Simulation summary

## stishovite (SiO2) in P42/mnm
LDA results
calculated smallest direct gap: 5.816 eV
measured: optical gap 8.75 eV (single crystal, 290 K, optical absorption threshold)

## beta-Y₂Si₂O₇ in C2/m, #12
MGGAC results
calculated smallest direct gap: 5.734 eV

## In₄BNP₄ in R3m, #160, [0001] axis strained uniaxially by -3.6%
r²SCAN results
remark: doubtful: the gap is so narrow that the bands may be crossed or inverted
calculated smallest direct gap: 0.072 eV

## HgBe₂SSe₂ in Cmc2₁, #36
r²SCAN results
calculated smallest direct gap: 2.284 eV

## C₇H₄Cl₂O in P2₁, #4
LDA results
calculated smallest direct gap: 2.706 eV

## C₅H₅N₃Te in P1̄, #2
LDA results
calculated smallest direct gap: 1.159 eV

## C₂₂H₃₂Te₄ in P1̄, #2
HSE06+D3(BJ) results
calculated smallest direct gap: 1.464 eV
hole mass (harmonic mean over directions): 1.094 m_e

## C4H6N4O3S2 in P-1, at 2 GPa
HISS results
calculated smallest direct gap: 4.930 eV

## KTaO3 in Pm-3m, -1% biaxial strain in the (110) plane
r2SCAN-L results
calculated smallest direct gap: 2.935 eV
measured: unstrained KTaO3 (Pm-3m): smallest direct gap 4.35 eV (single crystal, spectroscopic ellipsometry)

## Ba₂SeH₂ in I4/mmm, #139, [100] axis strained uniaxially by -1.6%
ωB97X results
calculated smallest direct gap: 7.562 eV

## F in Cmce, #64
DD-PBE0 results
calculated smallest direct gap: 10.20 eV

## Ge₃SeTe₂ in Pmmn, #59, [100] axis strained uniaxially by +1.2%
BEEF-vdW results
calculated smallest direct gap: 0.780 eV

## InPbIO6 in P312
LDA results
calculated smallest direct gap: 1.040 eV

## LuNaTe₂ in R3̄m, #166
CAM-B3LYP+SOC results
calculated smallest direct gap: 5.461 eV

## Mg₄SiGe₃N₈ in P4̄, #81
HSE results
calculated smallest direct gap: 4.491 eV

## SnHf₄S₅Se₅ in P3m1, #156
r2SCANh results
calculated smallest direct gap: 2.033 eV